thorium oxysulfide [P4/nmm, tetragonal], on the r2SCAN structure
functional: HSE06 with spin-orbit coupling
calculated band-gap energy: 1.9 eV
experimental value: band gap 2.22 eV (single crystal, single-crystal optical absorption)

niobium pentaiodide [P-1, triclinic], on the r2SCAN+rVV10 structure
functional: G0W0 from r2SCAN, plus r2SCAN's shift by spin-orbit coupling
calculated Eg^dir: 1.36 eV

Fe4O5 [Cmcm]
functional: PBE0
local spin moment on Fe: 3.90 Bohr magnetons
local spin moment on O: 0.19 Bohr magnetons

vacancy-ordered layered perovskite cesium bismuth bromide
functional: BLYP
a-axis lattice constant: 8.476 angstrom
lattice constant c: 10.431 angstrom
experimental value: a = 7.985 Å (layered vacancy-ordered triple perovskite, powder XRD)

yttrium scandium aluminum garnet [Ia-3d, cubic]
functional: BLYP
mean atomic volume: 12 Å^3/atom
experimental value: volume 11.55 Å³/atom (diffraction)

defect chalcopyrite mercury thiogallate [I-4, tetragonal]
functional: r2SCAN, corrected for spin-orbit coupling
heat of formation: -0.7 eV/atom

cubic lanthanum dihydride
functional: DFT (PBEsol)
heat of formation: -0.7 eV/atom
experimental value: formation enthalpy -207.5 kJ/mol

sodium trititanate [P2_1/m, monoclinic]
functional: DFT (r2SCAN)
remark: the highest of several in any direction
LO phonon frequency at Γ: 953 cm⁻¹

HfAg intermetallic [P4/nmm, tetragonal]
functional: optB86b-vdW
heat of formation: -0.1 eV/atom

corundum-type vanadium sesquioxide
functional: PBE+D3
heat of formation: -2.3 eV/atom
experimental value: formation enthalpy -1218.8 kJ/mol (hexagonal, 298 K)

strontium germanate [Pm-3m, cubic]
functional: DFT (LDA)
heat of formation: -2.6 eV/atom

ilmenite nickel titanate
functional: DFT (PBEsol)
mean atomic volume: 10 Å^3/atom
experimental value: volume 10.11 Å³/atom (diffraction)